ScCl3 (R-3) by DFT-r2SCAN → volume 27.2 Å³/atom; vs experiment: volume = 26.11 Å³/atom (293 K, diffraction)
TbPO4 (I41/amd) by PBE+D3 → bulk modulus 145 GPa
carobbiite (potassium fluoride), on the r2SCAN structure by AFQMC (remark: in a supercell of 8 atoms, carried to the infinite crystal by the RPA) → volume 18.7 Å³/atom; vs experiment: volume = 19.11 Å³/atom (diffraction)
CaMg2 (P63/mmc) by r2SCAN+D3 → lattice constant a 6.184 Å, lattice constant c 10.006 Å; vs experiment: a = 6.23, c = 10.12 Å (hexagonal, phase in as-cast multiphase Mg-Ca-Mn-Zr-Y alloy, XRD)
sanmartinite (zinc tungsten oxide) by r2SCAN+D3 → formation energy -2.15 eV/atom; vs experiment: formation enthalpy = -1231 kJ/mol (298 K, Kubaschewski's thermochemical tables)
iron(II) metasilicate (FeSiO3) (Pbca) by DFT-PBEsol (remark: it relaxed far from the starting structure) → volume 11.0 Å³/atom; vs experiment: volume = 10.94 Å³/atom (297 K, diffraction)
triclinic disilver dimolybdate by PBE+D3 → static dielectric constant 19.3; vs experiment: static permittivity = 13.3 (ceramic, microwave frequency, sintered at 460 °C)
orthorhombic trichromium dicarbide by HSEsol → formation energy 0.18 eV/atom; vs experiment: formation enthalpy = -21.008 kcal/mol (298 K)
Hg3Se2Br2 (C2/m) by PBE0 → lattice constant a 18.089 Å, lattice constant b 9.794 Å, lattice constant c 9.967 Å, cell angle β 90.80 degrees; vs experiment: a = 17.529, b = 9.408, c = 9.775 Å (on the paper's own axes)
C15 LaRh2 (Fd-3m) by vdW-DF2 → lattice constant a 7.944 Å; vs experiment: a = 7.64 Å (C15 Cu2Mg type)
Fe2P-type Pt2Ge (P-62m) by DFT-PBE → formation energy -0.34 eV/atom
wolframite InTaO4 (P2/c) by r2SCAN0 → lattice constant a 4.816 Å, lattice constant b 5.756 Å, lattice constant c 5.138 Å, cell angle β 91.33 degrees; vs experiment: a = 4.826, b = 5.775, c = 5.155 Å (wolframite, powder XRD, on the paper's own axes)
Tl2CdSnSe4 (I-42m), on the r2SCAN+rVV10 structure by HSE06 with spin-orbit coupling → calculated band gap 0.89 eV; vs experiment: band gap = 1.39 eV (optical)
SrHfO3 (Pnma) by vdW-DF-cx → formation energy -3.51 eV/atom; vs experiment: formation enthalpy = -1784 kJ/mol (298 K, Kubaschewski's thermochemical tables)
D022 vanadium trialuminide by r2SCAN+rVV10 → net magnetic moment 0.00 μB/atom
wulfenite (lead molybdenum oxide) (I41/a) by PBE0 → elastic constant C33 94.0 GPa, elastic constant C44 25.1 GPa, elastic constant C66 34.2 GPa; vs experiment: C33 = 93.2 GPa (single crystal), C44 = 26.7 GPa (experiment of Coquin 1971), C66 = 33.7 GPa (single crystal)
monoclinic NiP2 (C2/c) by B3LYP → volume 15.6 Å³/atom; vs experiment: volume = 14.59 Å³/atom (diffraction)
zircon-type yttrium(III) phosphate by PBE0 → calculated band gap 8.62 eV; vs experiment: optical gap = 8.55 eV (powder, 7 K, exciton peak in VUV luminescence excitation spectrum)
tetragonal zirconium(IV) oxide by revPBE+D3 → formation energy -3.36 eV/atom; vs experiment: ZrO2 (monoclinic, P21/c): formation enthalpy = -259 kcal/mol (298 K)
HgIn2S4 (Fd-3m) by DFT-r2SCAN → lattice constant a 10.940 Å; vs experiment: a = 10.83 Å (spinel)
orthorhombic osmium diboride by PBE+D3 → bulk modulus 328 GPa; vs experiment: bulk modulus = 365 GPa (X-ray diffraction under pressure)
Mg2GeSe4 (Pnma), on the r2SCAN structure by GLLB-SC → calculated band gap 2.72 eV; vs experiment: band gap = 2.02 eV (orthorhombic, single crystal)
WCl4 (C2/m) by DFT-HSE06 → spin moment of W 0.00 μB
FeSb2O4 (P42/mbc) by revPBE+D3 (remark: D3 may have made this false; the highest of several in any direction) → LO phonon at Γ 672 cm⁻¹
B2 NiGa by revPBE → lattice constant a 2.937 Å; vs experiment: a = 2.887 Å
9R-BaRuO3 (R-3m) by optB86b-vdW → formation energy -2.02 eV/atom
orpiment (As2S3) (P21/c) by revPBE+D3 → volume 20.6 Å³/atom; vs experiment: volume = 23.38 Å³/atom (diffraction)
sperrylite (platinum diarsenide) by PBE+D3 → formation energy -0.53 eV/atom; vs experiment: formation enthalpy = -176 kJ/mol (give or take 0.051, at 298 K, from decomposition pressures by torsion effusion)
RhGa3 (P42/mnm) by BLYP → lattice constant a 6.667 Å, lattice constant c 6.936 Å; vs experiment: a = 6.481, c = 6.527 Å (powder XRD)
CuV2S4 (Fd-3m) by r2SCAN+rVV10 → cohesive energy 4.77 eV per atom
theta-copper dialuminide by HSEsol → isotropic shear modulus 37.9 GPa, isotropic Young's modulus 102 GPa, isotropic Poisson's ratio 0.345, elastic constant C11 206 GPa, elastic constant C12 62.1 GPa, elastic constant C13 58.4 GPa; vs experiment: shear modulus = 41.4 GPa (4.2 K, ultrasonic pulse-echo), Young's modulus = 105 GPa (body-centred tetragonal), Poisson's ratio = 0.34
rhombohedral tetraboron carbide by r2SCANh → elastic constant C33 557 GPa, elastic constant C44 159 GPa, elastic constant C66 209 GPa